DFT results

GdAsO in Imm2 by r2SCAN meta-GGA -> net spin moment 0.00 μ_B/atom
CaYIr4 in F-43m, spin-orbit: if heavy by Eliashberg theory (on r²SCAN's linear response, with PBEsol's spin-orbit correction) -> clean-limit coherence length (r2SCAN, with any SOC correction) 13 nm, r2SCAN pairing gap variation over the Fermi surface, with spin-orbit correction if any 32 %, r2SCAN λ⟨ω²⟩ with spin-orbit correction where applied 166 meV²
YSc7O8 in Fm-3m by r2SCAN meta-GGA -> mean atomic volume 11.3 Å³ per atom
thallium(I) selenite in P-3m1 by HSE06, on the structure from r²SCAN+rVV10, of the electrons alone, at long wavelengths -> HSE06 birefringence 0.001, refractive index from the HSE06 hybrid functional 2.062
chalcopyrite BeGeAs2 by HSE06 hybrid DFT -> electron complexity factor (HSE06) 1.8, HSE06 electron effective mass along the lightest direction 0.31 m_0, largest principal electron effective mass (HSE06) 0.59 m_0, smallest HSE06 direct gap between the first and second conduction bands near the band edge 0.00 eV, assured electron Fermi-surface complexity factor Nv*K* at the HSE06 level 1.8, assured electron density-of-states effective mass (HSE06) 0.55 m_0
Mg2InPN4 in Pmn21 by HSE06 hybrid DFT -> net spin moment 0.00 μ_B/atom
CsHgSbTe3 in Pmn21 by r2SCAN meta-GGA -> volumetric mass density 5.38 g/cm^3, formation energy ΔEcp relative to the most competing phases 40 meV atom⁻¹, E_coh per atom 2.24 eV/atom
Mo2AsTe4 in R-3m by HSE06 hybrid DFT -> calculated minimum direct band gap 1.40 eV
ScAg7As in P4/nmm by r2SCAN meta-GGA -> calculated electronic band gap 0.00 eV
tantalum diantimonide in C2/m by r2SCAN meta-GGA -> modulus of elasticity in shear 79 GPa, E-modulus 190 GPa
ScAsS in C2/m by r2SCAN meta-GGA -> net spin moment 0.00 μ_B/atom
ZnGa3ON3 in P3m1 by r2SCAN meta-GGA -> net spin moment 0.00 μ_B/atom
MnFeO3 in P21 by r²SCAN+U -> volumetric mass density 4.90 g/cm^3, formation energy ΔEcp relative to the most competing phases 55 meV atom⁻¹; vs expt.: MnFeO3 (bixbyite, Ia-3): density 5.032 g/cm³ (X-ray)
ErPt2(110) slab in Fd-3m by r2SCAN meta-GGA -> vacuum work function 4.09 eV
Bi3Te4 in R-3m by r²SCAN+rVV10 -> mean atomic volume 34.5 Å³ per atom
LaBeSbO5 in C2/c by r2SCAN meta-GGA -> net spin moment 0.00 μ_B/atom
LaSmGd2Cu2TiO10 in P21 by r²SCAN+U -> modulus of elasticity in shear 67 GPa, E-modulus 174 GPa
RbRhTe2 in P-3m1 by PBEsol, with HSE06's band energies -> electron mobility along [001] (tetragonal) or [0001] (trigonal or hexagonal) 200 cm²/(V s)
CaMg2Sb2 in Fdd2 by r²SCAN+rVV10 -> modulus of elasticity in shear 16 GPa, E-modulus 41 GPa
BaSr3In5Ga3Ge15(11-23) slab in R3 by r2SCAN meta-GGA (remark: may be polar) -> γ_surf 0.73 J/m²
MgCdIn2 in P4/mmm by r2SCAN meta-GGA -> electrical resistivity at 300 K 7.8 uOhm cm
Tl3AsS3 in P213 by r²SCAN+rVV10 -> mean atomic volume 26.9 Å³ per atom; vs expt.: Tl3AsS3 (R3m): volume 26.41 Å³/atom (diffraction)
LiGaSn2N4(102) slab in I-42m by r2SCAN meta-GGA -> ionisation energy 5.58 eV
Ca9La6Mg4Ag20Au6Te15 in P4/mmm by DFT (PBEsol) -> volumetric mass density 7.44 g/cm^3, formation energy ΔEcp relative to the most competing phases 53 meV atom⁻¹, D(EF) 0.27 per eV per atom
Dy3Er3Pb2B2 in R-3m, (10-14) surface by r2SCAN meta-GGA -> γ_surf 1.33 J/m²
MgCd4Se5 in I-4 by r²SCAN+rVV10 -> lattice thermal conductivity along the most conductive direction at room temperature (BTE, r2SCAN) 4.50 W m⁻¹ K⁻¹
HfTa4WAs6 in P3m1 by r2SCAN meta-GGA -> net spin moment 0.00 μ_B/atom
zinc(II) oxide in P42/mnm by r²SCAN, at 300 K with vibrations -> vibrationally corrected r²SCAN volume at room temperature 12.44 Å³ per atom; vs expt.: ZnO (P63mc): volume 11.80 Å³/atom (diffraction)
wolfram in Im-3m by r2SCAN meta-GGA -> volumetric mass density 19.19 g/cm^3, formation energy ΔEcp relative to the most competing phases -1 meV atom⁻¹, E_coh per atom 7.97 eV/atom, D(EF) 0.38 per eV per atom; vs expt.: density 19.3 g/cm³ (cubic), cohesive energy 203 kcal/mol (298 K)
Y3Co2B2N3 in I4/mmm by r2SCAN meta-GGA -> volumetric mass density 6.25 g/cm^3, formation energy ΔEcp relative to the most competing phases -3 meV atom⁻¹, E_coh per atom 6.16 eV/atom, D(EF) 0.21 per eV per atom
NdCu3Al4O12 in Im-3, temperature: 300 by Boltzmann equation in the hybrid HSE06 -> mean ratio of phonon linewidth to phonon frequency at room temperature from the Boltzmann equation with HSE06 force constants 0.66 %
ScTi2Ru3(10-12) slab in P-3m1 by r2SCAN meta-GGA -> vacuum work function 3.52 eV